Computed values

Within HISS, In substituting for Ga in AgCuGa (space group P-6m2) (1 in 12) (remark: doubtful) is found to have a D(E) averaged from about 0.4 eV below to about 0.4 eV above E_F of 0.233 states/eV per atom.

Within hybrid DFT (HSE06), an orthorhombic In3PAs2(100) slab (space group Imm2, no. 44) (6.4 Å thick) is found to have a theoretical smallest direct gap of 1.549 eV. When bulk In3PAs2 (alloy, F-43m) is measured, the band gap is 0.7 eV (0 K, transmission edge and photoluminescence).

trigonal Al2AgAu2La (space group P-3m1, no. 164) was studied in DFT (PBEsol) (remark: doubtful: it relaxed to a cell whose proportions differ from the given one's by over 8%), where its D(E) averaged from about 0.4 eV below to about 0.4 eV above E_F equals 0.497 states/eV per atom.

orthorhombic SnIn2O5 (space group Cmcm, no. 63) was studied in HSE12, where its theoretical energy band gap equals 3.45 eV.

Within HSE06+BSE, TiGeO4 (space group I41/a) is found to have an E_b^exc of the direct-exciton ground state of 0.460 eV, a first bright exciton energy E_X of 3.932 eV and an index of refraction at 589 nm (excitons included) of 2.528.

Within DFT (r2SCAN), MnPdNi3 (space group C2) is found to have a D(E) averaged from about 0.4 eV below to about 0.4 eV above E_F of 0.762 states/eV per atom, a spin polarization around the Fermi energy of -60.37 % and a maximum local spin moment of 3.776 Bohr magnetons.

an orthorhombic InCo2Y(001) slab (space group Pmma, no. 51) (14.1 Å thick) was studied in PBEsol+DMFT, where its largest long-lived d-shell local moment in the paramagnetic state equals 0.625 Bohr magnetons, its maximum short-time (τ = 0) d-shell moment equals 1.547 Bohr magnetons and its QP mass enhancement equals 1.873.

P substituting for S in Mg2CuGaS4 (space group I-42m) (1 in 16) was studied in hybrid DFT (HSE06), where its substitutional energy equals 2.59 eV.